Simulation summary

## ferroelectric LiTaO3 (space group R3c), (11-20) surface, 5.1 Å film
PBE0@PBE results
computed min. direct gap: 6.398 eV
experiment: bulk LiTaO3 (R3c): smallest direct gap = 4.9 eV (298 K)

## (010) Ge2Sb2Te5 surface (space group Cm), 12.0 Å thick layer
DFT (LDA) results
computed min. direct gap: 0.582 eV
experiment: bulk Ge2Sb2Te5 (alloy, P-3m1): optical gap = 0.5 eV (optical absorption edge)

## SnBiSbTe4 (space group R3m)
DFT-HSE06 results
computed min. direct gap: 0.510 eV

## hexagonal diamond Si
HSEsol results
computed min. direct gap: 1.672 eV
experiment: Si (Fd-3m): smallest direct gap = 3.4 eV (300 K)

## rock-salt SnTe (space group Fm-3m), (001) surface, 15.7 Å film
rSCAN results
computed min. direct gap: 0.328 eV
experiment: bulk SnTe (NaCl type, Fm-3m): band gap = 0.3 eV

## (10-10) hexagonal GaP surface, 10.1 Å thick layer
rev-vdW-DF2 results
computed min. direct gap: 1.490 eV
experiment: GaP (P63mc): band gap = 2.19 eV (nanostructure, film, 10 K, photoluminescence excitation)

## HfSeS (space group P3m1), free-standing 2D crystal, 1-layer-thick film
HSE06@PBE results
computed min. direct gap: 2.595 eV

## (10-10) wurtzite AlAs surface, 14.0 Å thick layer
PBE+D3(BJ) results
computed min. direct gap: 1.603 eV
experiment: bulk AlAs (zincblende, F-43m): smallest direct gap = 3.14 eV (300 K, transmission)